DFT results

PBE+D3(BJ) gives a thin film exposing the (11-20) face of Cs$_{2}$O (about 8 Å thick, with K for the outermost Cs) a conduction band minimum below the vacuum level of 1.43 eV.
RPBE predicts that a neutral Ir-on-Ge antisite (4-fold site) in LaIrGe3 (space group I4mm) (25-atom cell, from the pure elements) (remark: doubtful: it includes the strain energy of another functional's geometry) has a defect formation enthalpy ΔH$_{f}$ of 0.76 eV.
PBE gives a hexagonal La$_{2}$Au$_{2}$SnAs(11-20) slab (space group P-6m2) (7.0 Å film) an average nearest-neighbor distance of 2.822 Å, a film thickness t from the outermost nuclear positions of 5.390 Å and a shortest interatomic contact of 2.538 Å.
AM05 gives an orthorhombic HfTiGe$_{2}$Si$_{2}$(1 1 0) slab (space group F222) (8.7 Å film) a density of states N(E) averaged over approximately E$_{F}$ ± 0.2 eV of 0.533 states/eV per atom.
PBE gives the neutral Ni vacancy ($\mathrm{V_{Ni}}$) in orthorhombic CoNi$_{2}$Al$_{3}$ (space group Cmmm) (24-atom cell, from the pure elements) a defect formation enthalpy ΔH$_{f}$ of 1.00 eV.
r²SCAN predicts that an orthorhombic Ga$_{2}$AlAsSb$_{2}$(1 0 0) slab (space group Imm2) (6.4 Å film) has a conduction band minimum below the vacuum level of 4.73 eV.
LDA gives an alpha-quartz GeO$_{2}$(0001) slab (11.3 Å film) an average nearest-neighbor distance of 1.738 Å, a film thickness t from the outermost nuclear positions of 9.045 Å and a shortest interatomic contact of 1.718 Å.
PBE predicts that a loellingite FeAs$_{2}$(1 0 0) slab (15.8 Å film) (remark: doubtful: it includes the strain energy of another functional's geometry) has a surface formation energy of 2.03 J/m^2.
PBE gives the (001) surface of CoPtNi (space group P2/m) (6.4 Å film) a magnetization M of 1.03 Bohr magnetons per atom.
GLLB-SC gives a ZnSe(1 1 0) slab (8.0 Å film) a calculated band gap of 3.36 eV. As measured, bulk ZnSe (zincblende, F-43m) has a band gap of 2.67 eV.
PBEsol gives a rhombohedral Rh$_{2}$O$_{3}$(0001) slab (space group R-3c) (18.7 Å film) a conduction band minimum below the vacuum level of 4.59 eV.
MACE-MPA-0 (machine-learned potential) gives hexagonal CsNa$_{2}$ (space group P6$_{3}$/mmc) a formation energy per atom of 0.00 eV/atom.
PBE predicts that the neutral Mn vacancy ($\mathrm{V_{Mn}}$) in cubic MnPtSb (space group F-43m) (24-atom cell) has a density of states N(E) averaged over approximately E$_{F}$ ± 0.4 eV of 0.417 states/eV per atom, a spin polarisation of the electronic states near the Fermi level of 27.30 %, a M$_{tot}$ per cell of 26.56 Bohr magnetons and a largest local magnetic moment (spin contribution) of 3.805 Bohr magnetons.
RPBE gives a wurtzite SiC(10-10) slab (13.3 Å film, hydrogen-capped) a conduction band minimum below the vacuum level of 2.25 eV.
TPSS gives a sheet of WMoS4 (space group Pmma) (1 layer) a calculated minimum vertical band gap of 1.782 eV. Measurements on bulk WMoS4 (alloy, P63/mmc) find a smallest direct gap of 1.92 eV (80 K, reflectance).
MACE-MPA-0 (machine-learned potential) gives monoclinic InGaCdO$_{4}$ (space group Cm) a volume of 13.3 Å³/atom.
PBEsol gives Sn on the Al site ($\mathrm{Sn_{Al}}$) in hexagonal Ni$_{4}$AlAs$_{3}$ (space group P-6m2) (1 in 4) an energy of substitution of 0.46 eV.
EAM (force field) gives orthorhombic CoCuAl$_{2}$ (space group Pmn2$_{1}$) (remark: doubtful: it relaxed to a cell whose proportions differ from the given one's by over 8%) a Hill shear modulus of 23.79 GPa and an isotropic Young's modulus in the Voigt–Reuss–Hill (VRH) scheme of 63.88 GPa.
PBE predicts that trigonal CrPtTe$_{2}$ (space group P-3m1) has a magnetization M of 0.78 Bohr magnetons per atom.
LDA gives 4H-Ag a density of states N(E) averaged over approximately E$_{F}$ ± 0.2 eV of 0.280 states/eV per atom and an average v$_{F}$ of 13.50 10⁵ m/s.
LDA predicts that the (11-20) surface of wurtzite AlP (space group P63mc) (15.5 Å film) (remark: doubtful: it includes the strain energy of another functional's geometry) has a surface formation energy of 1.05 J/m^2.
LDA predicts that a thin film exposing the (10-10) face of InN (about 12 Å thick, with B for the outermost In) has a conduction band minimum below the vacuum level of 5.66 eV.
PBEsol predicts that an orthorhombic W$_{2}$GeSi$_{3}$(0 1 0) slab (space group Cmmm) (4.0 Å film) has a density of states N(E) averaged over approximately E$_{F}$ ± 0.2 eV of 1.041 states/eV per atom.
LDA gives orthorhombic SiGe (space group Pmma) a Hill shear modulus of 61.54 GPa and an isotropic Young's modulus in the Voigt–Reuss–Hill (VRH) scheme of 148.8 GPa.
r2SCAN+D3(BJ) gives a nanosheet of Si$_{3}$AsP$_{2}$ a conduction band minimum below the vacuum level of 3.96 eV.
r2SCAN+rVV10 predicts that the neutral Ni vacancy ($\mathrm{V_{Ni}}$) (site 5 of 5) in monoclinic Mn$_{3}$Co$_{2}$Ni$_{7}$ (space group P2/m) (24-atom cell, from the pure elements) (remark: doubtful: it includes the strain energy of another functional's geometry) has a defect formation enthalpy ΔH$_{f}$ of 2.11 eV.
rVV10 predicts that Au (remark: doubtful: the k-mesh, or the interpolation on it, may be too coarse) has a density of states N(E) averaged over approximately E$_{F}$ ± 0.4 eV of 0.355 states/eV per atom.
revPBE gives tetragonal SnSiS$_{4}$ (space group I-4) a volume of 28.4 Å³/atom.
PBE gives Ge on the P site ($\mathrm{Ge_{P}}$) (next to 1 In and 3 Tl) in monoclinic TlInP$_{2}$ (space group Cm) (under -2% of biaxial strain in the (11-20) plane ({110} on the underlying cubic axes), 5.56% Ge) a unit-cell parameter a of 7.245 Å, a b-axis lattice constant of 4.352 Å, a lattice constant c of 7.243 Å, a mean dopant–neighbour distance over the 4 closest atoms of 2.630 Å and a ΔV/V (per-atom volumes) of 0.547 %.
r2SCAN+rVV10 gives Al1 O6 Pr2 Ti1 (space group R-3, #148) (remark: doubtful: the cell isn't fully relaxed) a formation energy per atom of -3.73 eV/atom.
r²SCAN gives a nanosheet of 1T-SnSe$_{2}$ (space group P-3m1) (2 layers) an E$_{vac}$ − E$_{VBM}$ of 6.26 eV.
optB88-vdW predicts that orthorhombic AuP$_{2}$I (space group Pmma) has a volume of 24.8 Å³/atom.